First-principles data

La2Ag4MgIn [P4/mmm, no. 123]
functional: PET-MAD-S 1.6 (machine-learned potential)
energy of mixing ΔE_mix (reference states: LaAg2In and LaAg2Mg, both in space group Fm-3m): -0.126 meV/atom

Cs2LiGaF6 [P-3m1, no. 164], neutral cesium vacancy, 30 atoms per supercell
functional: PBEsol
average displacement of first-nearest-neighbor atoms away from the defect site: 0.056 Å
largest displacement magnitude among host-lattice atoms: 0.113 Å

ordered WSe0.5Te1.5 [C2/m, no. 12]
functional: GLLB-SC
conduction-band effective mass: 0.49 m₀

Au2InGa2 [P6_3/mmc, no. 194], neutral gold vacancy, 30 atoms per supercell
functional: PBE
density of electronic states g(E) within roughly 0.4 eV on either side of the Fermi level: 0.408 states/eV per atom

ScTe2Sb3Se(11-20) surface [R3m, no. 160], thickness t = 10.4 Å
functional: r²SCAN+D3(BJ)-ATM
density of electronic states g(E) within roughly 0.2 eV on either side of the Fermi level: 0.260 states/eV per atom

Re2MoO9 [Cmmm, no. 65], oxygen-site nitrogen (site 4 of 4), 1 out of 18
functional: PBE
density of electronic states g(E) within roughly 0.4 eV on either side of the Fermi level: 0.236 states/eV per atom

Pb3SSeTe [P3m1, no. 156], lead-site indium (next to 3 S and 3 Te), 1 out of 12
functional: PBE
theoretical highest occupied to lowest unoccupied eigenvalue gap: 0.000 eV

Mg2Cd2SeTe3 [C2, no. 5], tellurium-site antimony (site 1 of 2), 8.33% Sb-doped
functional: PBEsol
remark: doubtful
net magnetic moment of the simulation cell (spin only): 0.333 μB
highest spin magnetic moment among all atomic sites: 0.079 μB

TiSnO4(010) surface [Cmmm, no. 65], thickness t = 13.4 Å
functional: PBE
mean nearest-neighbour distance: 1.979 Å
extent of the slab's atomic coordinates along the surface normal: 12.66 Å
min. internuclear distance: 1.858 Å

CdHg3I5Br3 [Pmm2, no. 25]
functional: PBE+D3(BJ)
average distance between Br and its 2 nearest neighbours: 2.690 Å

Fe2Co3 [I4/mmm, no. 139], neutral cobalt vacancy (8-fold site), 25 atoms per supercell
functional: PBE
density of electronic states g(E) within roughly 0.4 eV on either side of the Fermi level: 0.799 states/eV per atom
spin polarization near the Fermi level: -59.63 %
net magnetic moment of the simulation cell (spin only): 50.89 μB
highest spin magnetic moment among all atomic sites: 2.756 μB

Pd2Au3Ag [C2/m, no. 12]
functional: r2SCAN
density of electronic states g(E) within roughly 0.2 eV on either side of the Fermi level: 0.314 states/eV per atom

α-GeTe(11-20) surface, thickness t = 16.6 Å
functional: PBEsol
ionization energy: 4.68 eV

zinc-blende GaSb [F-43m], (110) surface, 8.6 Å film
functional: PBEsol
E_surf: 0.56 J/m2

LaCuAl3(100) surface [I4mm, no. 107], thickness t = 6.4 Å
functional: r2SCAN
density of electronic states g(E) within roughly 0.2 eV on either side of the Fermi level: 0.587 states/eV per atom

Rb2PtI6 [Fm-3m, no. 225]
functional: SevenNet-0+D3(BJ) (machine-learned potential)
volume: 38.0 Å³ per atom
lab value: volume 39.20 Å³/atom (diffraction)

InAlO3 [R32, no. 155]
functional: PBEsol
compression modulus: 201 GPa

alpha-quartz SiO2 [P3221], (0001) surface, 9.1 Å film
functional: HSE06@PBE
ionization energy: 9.73 eV
lab value: SiO2 (amorphous): ionisation energy 9.4 eV

CuAl7(010) surface [Cmmm, no. 65], thickness t = 17.3 Å
functional: MACE-MPA-0 (machine-learned potential)
E_surf: 0.83 J/m2

Pt3In5Ga(100) surface [I-4m2, no. 119], thickness t = 9.1 Å
functional: PET-OMat-S (machine-learned potential)
E_surf: 0.69 J/m2

ZrPt2Se3Te3 [Cm, no. 8], ultrathin sheet, 1-layer-thick film
functional: r²SCAN+D3(BJ)
cleavage energy Ecl: 0.40 J/m2

ZrTe5 [Cmcm, no. 63]
functional: LDA
volume: 32.3 Å³ per atom

CoNiSi4 [Pmmn], neutral Co-on-Ni antisite, 24-atom cell, from the pure elements
functional: LDA
remark: doubtful: it includes the strain energy of another functional's geometry
formation enthalpy: -0.24 eV

GeBi2Sb2S7 [P3m1, no. 156]
functional: HSE06
theoretical widest gap in the density of states around EF: 0.998 eV
theoretical highest occupied to lowest unoccupied eigenvalue gap: 0.998 eV

Ge3STe2(010) surface [Cm, no. 8], thickness t = 6.1 Å
functional: PBEsol
mean nearest-neighbour distance: 2.544 Å
extent of the slab's atomic coordinates along the surface normal: 4.123 Å
min. internuclear distance: 2.229 Å

Cd2InGa3O8 [R-3m, no. 166], neutral indium self-interstitial, 28 atoms per supercell, pure elements as reference
functional: PBE+D3(BJ)
remark: doubtful: it includes the strain energy of another functional's geometry
formation enthalpy: 4.75 eV

ordered Hf0.5Zr0.5N [C2/m, no. 12]
functional: PBE
lowest zone-centre optic mode frequency (negative when imaginary): 116.6 cm-1

PtSn4(001) surface [Ccce, no. 68], thickness t = 9.8 Å
functional: PBE
mean nearest-neighbour distance: 2.725 Å
extent of the slab's atomic coordinates along the surface normal: 8.809 Å
min. internuclear distance: 2.684 Å

InP
functional: GFN1-xTB (tight binding)
compression modulus: 68 GPa
lab value: bulk modulus 71 GPa (cubic)

HfZr5N6 [P-6m2, no. 187], nitrogen-site boron (site 3 of 3), 16.7% B-doped
functional: PBEsol
density of electronic states g(E) within roughly 0.4 eV on either side of the Fermi level: 0.367 states/eV per atom

In2AlSb3(100) surface [I-4m2, no. 119], thickness t = 4.6 Å
functional: PBE
EA: 3.80 eV

rutile SnO2(100) surface [P4_2/mnm, no. 136], thickness t = 4.8 Å
functional: MACE-MPA-0 (machine-learned potential)
E_surf: 1.10 J/m2